DFT results

DFT (PBE) predicts that AlN (F-43m) has a V/N of 10.7 Å³/atom. Measurements on AlN (P63mc) find a volume of 10.43 Å³/atom (diffraction).

r2SCAN+D3(BJ) predicts that 1T-SnS2 ((0001)-plane biaxial strain: +1%) has a strain energy of 2.158 meV atom⁻¹ and an average in-plane normal stress (+ tensile, − compressive) of 1.570 GPa.

DFT (PBEsol) predicts that Ca6PBiCl6 (P4/mmm, #123) has a V/N of 28.2 Å³/atom.

r2SCAN meta-GGA predicts that LuOs3B2 (P6/mmm) (+1.6% biaxial strain in the (10-10) plane) has a length of lattice vector c of 3.059 Å, a density ρ of 15.93 g/cm³, a nearest-neighbor distance averaged over all atoms of 2.346 Å, a minimum first-shell coordination distance d_min of B of 2.202 Å, a maximum first-shell bond length around boron of 2.205 Å and a strain component in the direction normal to (10-10) of -1.440 %. When unstrained LuOs3B2 (hexagonal CeCo3B2 type, P6/mmm) is measured, a = 5.457, c = 3.052 Å.

DFT (PBEsol) gives Ti2CSn MAX phase (P63/mmc) (+1.6% biaxial strain in the (0001) plane) a unit-cell edge length a of 3.190 Å, a length of lattice vector c of 13.51 Å, a density ρ of 6.316 g/cm³, a nearest-neighbor distance averaged over all atoms of 2.339 Å, a minimum first-shell coordination distance d_min of Ti of 2.140 Å and a maximum first-shell bond length around titanium of 2.140 Å. In experiments on unstrained Ti2CSn (P63/mmc), a = 3.16, c = 13.68 Å and the density is 6.36 g/cm³.

DFT-LDA gives shandite-type Ni3Sn2S2 (R-3m, #166) (15 GPa) a V/N of 13.7 Å³/atom. In the lab, Ni3Sn2S2 (R-3m) at ambient pressure shows a volume of 16.25 Å³/atom (diffraction).

PBE+D3(BJ) gives Pt3S2Se4 (C2/m) a V/N of 19.2 Å³/atom.

DFT (PBEsol) predicts that Ba2Hf2As3Br3 (P-6m2, #187) has a DOS near E_F (about ±0.2 eV) of 0.331 states/eV per atom.

rigid-ion Morse (force field) gives TiSiO4 (R3m, #160) a highest zone-center phonon frequency of the computed cell of 1059 cm^-1 and an E − E(F-43m ordering) of 9.868 meV atom⁻¹.

r2SCAN meta-GGA predicts that ottemannite Sn2S3 ((010)-plane biaxial strain: +2%) has a directional harmonic mean hole mass ⟨1/m_h*⟩⁻¹ of 0.785 mₑ.

DFT (PBEsol) predicts that GeSi3O8 (Fmm2, #42) has an effective mass of electrons of 0.62 mₑ.

SevenNet-l3i5 (machine-learned potential) predicts that Pd3PtGe2Ga2 (Pm) has a formation energy from the elements of -0.54 eV atom⁻¹.

DFT (PBEsol) gives PbSi2N4 (Cc, #9) a V/N of 11.8 Å³/atom.

DFT (PBEsol) predicts that ZrSi2C3 (P63mc, #186) (remark: doubtful) has a direction-averaged optical dielectric constant of 13.77 and a direction-averaged n(0) of 3.711.

DFT (PBE) gives corundum-type V2O3 (R-3c, #167) (ferromagnetically ordered) a DOS near E_F (about ±0.4 eV) of 0.537 states/eV per atom, a degree of spin polarisation around E_F of 41.88 % and a highest spin magnetic moment among all atomic sites of 1.063 Bohr magnetons. Experiment gives V2O3 (R-3c) an ordered moment of 1.2 μB (for V).

GFN1-xTB (tight binding) predicts that W2Mo2Se7Te (Pm, #6) has a directional harmonic mean hole mass ⟨1/m_h*⟩⁻¹ of 0.775 mₑ.

AM05 predicts that rock-salt ZrN (Fm-3m) has a DOS near E_F (about ±0.2 eV) of 0.325 states/eV per atom and a mean Fermi velocity ⟨v_F⟩ of 10.39 10⁵ m/s.

PBE+D3(BJ) gives a two-dimensional (2D) nanosheet of ZnSc2S4 (constrained to the ZnIn2S4 lattice) (remark: doubtful) a work function Φ of 6.71 eV.

DFT-LDA predicts that Sn2Ge2SeSTe2 (Pm, #6) ((001)-plane biaxial strain: -1.5%) (remark: doubtful) has a strain energy of 3.078 meV atom⁻¹.

LAK predicts that SnSiGe2 (P3m1, #156) has a DOS near E_F (about ±0.2 eV) of 0.020 states/eV per atom.

DFT (PBE) gives TaW4Nb3 (Cmmm, #65) (shear strain of +4.5% between the [001] and [010] directions) a DOS near E_F (about ±0.2 eV) of 0.699 states/eV per atom, a strain energy of 11.20 meV atom⁻¹ and a τ_shear of 4.662 GPa.

AM05 predicts that Sn2SiGeO8 (Pmmm, #47) ((001)-plane biaxial strain: +1%) has a V/N of 11.0 Å³/atom.

DFT (PBEsol) gives SrRuO3 (I4/mcm) (-1.2% uniaxial strain along [100]) a theoretical E_gap of 0.00 eV. Experiment gives unstrained SrRuO3 (Pnma) a band gap of 0 eV (a metal, no gap).

DFT (PBE) predicts that TiSO5 (Pnma) (remark: doubtful) has a directional harmonic mean hole mass ⟨1/m_h*⟩⁻¹ of 1.573 mₑ.